Computed values

In the lab, Al4SiC4 (P63mc) shows a bulk modulus of 182 GPa (powder, 295 K, energy-dispersive synchrotron X-ray diffraction to 6 GPa). Within DFT-r2SCAN, alpha-Al4SiC4 is found to have a bulk modulus of 180 GPa.
Within r²SCAN+rVV10, PtNiS4 [No. 12] is found to have a bulk modulus of 48 GPa.
Co2SrSbN [No. 63] was studied in DFT-r2SCAN, where its bulk modulus equals 65 GPa.
In2Pd9Mg [No. 123] was studied in DFT-r2SCAN, where its bulk modulus equals 154 GPa.
Within DFT-r2SCAN, ZnIrY2 [No. 11] is found to have a bulk modulus of 86 GPa.
ZnCaO2 [No. 62] was studied in DFT-r2SCAN, where its bulk modulus equals 109 GPa.
Au2Sr3Ba2 [No. 12] was studied in DFT-r2SCAN, where its bulk modulus equals 17 GPa.
Within r²SCAN+rVV10, Nb2Cs5S4Cl9 [No. 71] is found to have a bulk modulus of 19 GPa.
Within DFT-r2SCAN, Au5MgSr [No. 119] is found to have a bulk modulus of 94 GPa.
GaCsS3 [No. 14] was studied in r²SCAN+rVV10, where its bulk modulus equals 16 GPa.
Within DFT-r2SCAN, Sc8C4N [No. 166] is found to have a bulk modulus of 111 GPa.
Within r²SCAN+rVV10, (ClF2)(BF4) [P21/c] is found to have a bulk modulus of 16 GPa.